How well do first-principles methods describe HgI (I4/mmm)?

### Formation energy
| source | value | notes |
|---|---|---|
| r2SCAN+D4 | -0.31 eV/atom | calculated |
| expt. | -121 kJ/mol for Hg2I2, or -0.314 eV/atom | formation enthalpy, 298 K |

### Volume
| source | value | notes |
|---|---|---|
| MACE-MPA-0+D3(BJ) (machine-learned potential) | 36.25 Å³/atom | calculated |
| PET-OMAD-S+D3(BJ) (machine-learned potential) | 33.53 Å³/atom | calculated |
| optB88-vdW | 42.25 Å³/atom | calculated |
| HSE06+D3(BJ) | 38.88 Å³/atom | calculated |
| rVV10 | 40.8 Å³/atom | calculated |
| r2SCAN+rVV10 | 35.54 Å³/atom | calculated |
| r2SCAN+D4 | 36.25 Å³/atom | calculated |
| r2SCAN+D3(BJ) | 35.89 Å³/atom | calculated |
| PBEsol+D3(BJ)-ATM | 34.82 Å³/atom | calculated |
| rev-vdW-DF2 | 35.53 Å³/atom | calculated |
| BEEF-vdW | 42.79 Å³/atom | calculated |
| HSE06+D3 | 37.22 Å³/atom | calculated |
| expt. | 34.92 Å³/atom | 150 K, diffraction |

### Lattice constant a
| source | value | notes |
|---|---|---|
| HSE06+D3 | 5.045 Å | calculated |
| expt. | 4.94 Å | - |
| expt. | 4.933 Å | D3_1 type |
| expt. | 4.92 Å | tetragonal |

### Lattice constant c
| source | value | notes |
|---|---|---|
| HSE06+D3 | 11.7 Å | calculated |
| rVV10 | 15.71 Å | calculated |
| expt. | 11.6 Å | moschelite |
| expt. | 11.64 Å | D3_1 type |
| expt. | 11.61 Å | tetragonal |
| expt. | 11.63 Å | HgCl type |